DFT results

When Cd₄SeTe₃ in #6 (-1% isotropic strain within the (001) plane) is calculated with HSE06, the calculated smallest valence-to-conduction band gap at the same k-point is 1.300 eV, the strain-induced change in total energy is 1.353 meV atom⁻¹ and the mean in-plane normal stress in the tension-positive convention is -0.644 GPa.
In experiments on unstrained MoTe2 (P63/mmc), the smallest direct gap is 1.03 eV (room-temperature photoluminescence). We ran HSE06 on 2H-molybdenum ditelluride (+2% axial strain in the [0001] direction) and found that its calculated smallest valence-to-conduction band gap at the same k-point is 1.436 eV.
We ran PBEsol+U on Ag₂ZnGeTe₄ in #82 (shear strain of +1.2% between the [100] and [001] directions) (remark: doubtful: the gap is so narrow that the bands may be crossed or inverted) and found that its calculated smallest valence-to-conduction band gap at the same k-point is 0.064 eV.
We ran WC on Ca₂In₃GaTe₈ in #6 (+3.6% isotropic strain within the (010) plane) and found that its calculated smallest valence-to-conduction band gap at the same k-point is 1.009 eV.
When KCdPO₄ in #82 is calculated with GW (G0W0 from r2SCAN), the calculated smallest valence-to-conduction band gap at the same k-point is 6.417 eV.
We ran PBEsol on In2GaAl2As5 in R3m (on the lattice of In2GaAl2P5) and found that its calculated smallest valence-to-conduction band gap at the same k-point is 0.617 eV.
When Rb₃BAs₂ in #15 (at 4.5 gigapascals) is calculated with HSE06, the calculated smallest valence-to-conduction band gap at the same k-point is 2.428 eV.
We ran M05-2X on Rb₂PdH₆ in #225 (+0.8% axial strain in the [110] direction) and found that its calculated smallest valence-to-conduction band gap at the same k-point is 6.697 eV.
When SrBi₂ZrO₆ in #146 (at 4 gigapascals) is calculated with GW (G0W0 from HSE06), the calculated smallest valence-to-conduction band gap at the same k-point is 4.471 eV.
We ran HSE06 on magnesium sulfide (MgS) in #194 (at the lattice parameters of MgSe) and found that its calculated smallest valence-to-conduction band gap at the same k-point is 3.532 eV.
When SnZnTe2 in R3m (at 1 GPa) is calculated with N12-SX, the calculated smallest valence-to-conduction band gap at the same k-point is 0.689 eV.
As measured, unstrained SiC (cubic, F-43m) has a smallest direct gap of 6.0 eV (300 K). We ran WC on 4H-SiC in P63mc (-1.5% biaxial strain in the (10-10) plane) and found that its calculated smallest valence-to-conduction band gap at the same k-point is 3.249 eV.
When YSc₂GaN₄ in #160 is calculated with HSE06, the calculated smallest valence-to-conduction band gap at the same k-point is 2.568 eV.
When KLiMg₂Bi₂ in #99 is calculated with r2SCANh, the calculated smallest valence-to-conduction band gap at the same k-point is 1.279 eV.
When HfPt3S8 in P-3m1 (+3% biaxial strain in the (0001) plane) is calculated with HSE06+D3(BJ), the calculated smallest valence-to-conduction band gap at the same k-point is 1.349 eV, the strain-induced change in total energy is 24.23 meV atom⁻¹ and the mean in-plane normal stress in the tension-positive convention is 7.032 GPa.
We ran rev-vdW-DF2 on MgMoN₂ in #194 and found that its calculated smallest valence-to-conduction band gap at the same k-point is 1.623 eV.
We ran PBEsol+SOC on Li₃TaTe₄ in #215 and found that its calculated smallest valence-to-conduction band gap at the same k-point is 1.949 eV.
When Ga₂Al₃P₅ in #119 is calculated with PBEsol, the calculated smallest valence-to-conduction band gap at the same k-point is 1.469 eV.
When K₂NaSb in #216 is calculated with HSE06, the calculated smallest valence-to-conduction band gap at the same k-point is 1.274 eV.
Experimentally, LiNbO3 (R3c) has a smallest direct gap of 4.0 eV (single crystal, 298 K, direct transition). When lithium niobate (LiNbO₃) in #99 is calculated with HSE06, the calculated smallest valence-to-conduction band gap at the same k-point is 4.203 eV.
When Mg4SSe3 in Pm-3m is calculated with DD-r2SCANH, the calculated smallest valence-to-conduction band gap at the same k-point is 3.414 eV.
In experiments on unstrained GaSe (P63/mmc), the smallest direct gap is 1.97 eV (powder, diffuse reflectance). When beta-GaSe in P63/mmc (+1% biaxial strain in the (10-10) plane) is calculated with HSE06+D3, the calculated smallest valence-to-conduction band gap at the same k-point is 1.929 eV.
When GaAlS₂Se in #8 (+0.5% isotropic strain within the (100) plane) is calculated with GW (G0W0 from HSE06), the calculated smallest valence-to-conduction band gap at the same k-point is 3.750 eV.
As measured, HgS (cinnabar (alpha), P3121) has a band gap of 2.1 eV (direct). When mercury sulfide (HgS) in #186 is calculated with HISS+SOC, the calculated smallest valence-to-conduction band gap at the same k-point is 0.777 eV.
We ran PBEsol on Ag₂CdGeSe₂Te₂ in #5 (remark: doubtful: the gap is so narrow that the bands may be crossed or inverted) and found that its calculated smallest valence-to-conduction band gap at the same k-point is 0.059 eV.
When Heusler VFe₂Ga is calculated with r2SCAN (remark: doubtful: the gap is so narrow that the bands may be crossed or inverted), the calculated smallest valence-to-conduction band gap at the same k-point is 0.472 eV.
We ran rVV10 on Ga₇AlSe₈ in #156 and found that its calculated smallest valence-to-conduction band gap at the same k-point is 0.465 eV.
When In4AlAs5 in I-4 is calculated with HSE06, the calculated smallest valence-to-conduction band gap at the same k-point is 0.843 eV.
When Ca₃Cu₂Zn₂P₄ in #164 is calculated with TASK, the calculated smallest valence-to-conduction band gap at the same k-point is 1.002 eV.
When Pb₂MgS₂Se in #164 is calculated with HSE06, the calculated smallest valence-to-conduction band gap at the same k-point is 1.322 eV and the directional harmonic mean hole mass ⟨1/m_h*⟩⁻¹ is 0.247 m_0.
Experiment gives ScVO4 (I41/amd) an optical gap of 3.49 eV (77 K, lowest band of the luminescence excitation spectrum). When scheelite-type ScVO4 in I41/a is calculated with DD-RSH-CAM, the calculated smallest valence-to-conduction band gap at the same k-point is 5.078 eV.
As measured, CdTe (P63mc) has a band gap of 1.47 eV (film, UV-Vis absorption). We ran HSE06 on hexagonal cadmium telluride (+3% isotropic strain within the (11-20) plane) and found that its calculated smallest valence-to-conduction band gap at the same k-point is 1.222 eV, its strain-induced change in total energy is 12.52 meV atom⁻¹ and its mean in-plane normal stress in the tension-positive convention is 1.886 GPa.